Compound  Space group  Case  Theory  Remark  Result  expt.
Ca<sub>4</sub>SnPbO<sub>8</sub>  P2/m  (100) biaxial strain, ε = -2%  DFT-r2SCAN  -  effective mass of electrons 0.45 m₀  -
Ti<sub>2</sub>CuAl<sub>3</sub>  Cm  (010) biaxial strain, ε = +1.5%  DFT-PBE  -  average DOS within approximately ±0.2 eV of the Fermi level 0.761 states/eV per atom  -
CuSbSe<sub>2</sub>  R3m  -  PET-OMat-S (machine-learned potential)  -  lowest optical-branch frequency at the BZ center (negative for an imaginary mode) 15.39 cm^-1  -
Pt<sub>3</sub>PdSi<sub>4</sub>  Pm  (100) biaxial strain, ε = +1.2%  DFT-PBEsol  -  first-shell Pd bond distance (max.) 2.923 Å; relative change in the (100) interplanar spacing -1.084 %  -
GeSc<sub>2</sub>Se<sub>2</sub>Te<sub>2</sub>  R-3m  pressure: 2 GPa  PBE+D3(BJ)  -  volume strain ε<sub>V</sub> -6.406 %  -
In<sub>2</sub>PAs  R3m  (11-20) biaxial strain, ε = -1.2%  DFT-PBE  -  relative change in the (11-20) interplanar spacing 0.858 %  -
WMoSe<sub>3</sub>Te  -  two-dimensional crystal, uniaxial strain of +1.5% in the sheet plane, transverse to the shortest primitive vector  DFT-PBEsol  -  effective mass of electrons 0.50 m₀  -
CdZnO<sub>2</sub>  P-4m2  (001) biaxial strain, ε = +1.2%  DFT-PBEsol  -  unit cell dimension a 3.406 Å; c lattice constant 4.812 Å; mass density 6.240 g/cm3; nearest-neighbor distance averaged over all atoms 2.040 Å; minimum first-shell distance around O 1.989 Å; first-shell O bond distance (max.) 2.191 Å  -
Ge<sub>2</sub>SiN<sub>4</sub>  P2<sub>1</sub>/m  -1% strain applied along the [100] axis  DFT-PBEsol  -  unit cell dimension a 7.834 Å; unit-cell parameter b 3.040 Å; c lattice constant 7.951 Å; mass density 4.606 g/cm3; nearest-neighbor distance averaged over all atoms 1.783 Å; minimum first-shell distance around Si 1.733 Å  -
WMoTe<sub>4</sub>  -  two-dimensional crystal  DFT-PBE  -  average DOS within approximately ±0.2 eV of the Fermi level 0.184 states/eV per atom  -
TaNbCo<sub>6</sub>  P-6m2  +2.4% strain applied along the [1-100] axis  DFT-PBEsol  -  unit cell dimension a 5.180 Å; c lattice constant 4.072 Å; mass density 11.19 g/cm3; nearest-neighbor distance averaged over all atoms 2.447 Å; minimum first-shell distance around Nb 2.532 Å; first-shell Nb bond distance (max.) 2.595 Å  -
Y<sub>5</sub>AlAs<sub>6</sub>  P-6m2  -  AM05  -  calculated energy gap 0.00 eV  -
Ag2Se  I4/mmm  -1% biaxial strain in the (001) plane  PET-OMat-S (machine-learned potential)  -  lowest optical-branch frequency at the BZ center (negative for an imaginary mode) 48.66 cm^-1  -
NbReS<sub>2</sub>Se<sub>2</sub>  P-6m2  -  LDA+SOC  -  average DOS within approximately ±0.2 eV of the Fermi level 0.759 states/eV per atom  -
NiFe  Pm-3m  -  DFT-r2SCAN  doubtful: it includes the strain energy of another functional's geometry  heat of formation 0.04 eV per atom  -
w-BN  P63mc  -1.5% uniaxial strain along [0001]  DFT-r2SCAN  -  lowest optical-branch frequency at the BZ center (negative for an imaginary mode) 489.0 cm^-1; mean high-frequency relative permittivity 4.446  unstrained BN (phase not stated): electronic permittivity = 4.5 (optical dielectric constant)
Sr<sub>2</sub>AlTaO<sub>6</sub>  I4/m  -  DFT (LDA)  -  calculated energy gap 3.56 eV  -
C14 HfAl<sub>2</sub>  P6<sub>3</sub>/mmc  -  DFT-r2SCAN  -  unit cell dimension a 5.222 Å; c lattice constant 8.652 Å; mass density 7.557 g/cm3; nearest-neighbor distance averaged over all atoms 2.738 Å; minimum first-shell distance around Hf 3.064 Å; first-shell Hf bond distance (max.) 3.216 Å  a = 5.241, c = 8.674 Å (powder X-ray diffraction), density = 7.532 g/cm³ (X-ray)
WSnS<sub>4</sub>  P-6m2  with the lattice vectors of WReS<sub>4</sub>  rev-vdW-DF2  -  average DOS within approximately ±0.2 eV of the Fermi level 0.166 states/eV per atom  -
NbMoN2  P-3m1  +1.6% biaxial strain in the (0001) plane  DFT-PBE  -  relative change in the (0001) interplanar spacing -0.741 %  -
InSbTe<sub>3</sub>  -  two-dimensional crystal, uniaxial strain ε<sub>xx</sub> = -2%, x ∥ shortest lattice vector  DFT-PBE  doubtful: the cells may differ in a second way, such as a distortion that only some of them made, so their differences needn't come from the stated change  nearest-neighbor distance averaged over all atoms 2.944 Å; vertical distance between the top and bottom atoms 7.223 Å; minimum first-shell distance around In 2.875 Å; first-shell In bond distance (max.) 3.810 Å; lateral strain ε<sub>lat</sub> (in-plane) 2.630 %  -
SnSSe  -  two-dimensional crystal, strained -0.8% along both in-plane axes  DFT-PBEsol  -  calculated minimum vertical band gap 1.370 eV  -
hedenbergite (CaFeSi<sub>2</sub>O<sub>6</sub>)  -  -  PBE+U  -  V/N 11.7 Å³/atom  volume = 11.25 Å³/atom (diffraction)
švenekite (CaH<sub>4</sub>As<sub>2</sub>O<sub>8</sub>)  -  -  DFT-PBE  -  heat of formation -1.45 eV per atom  -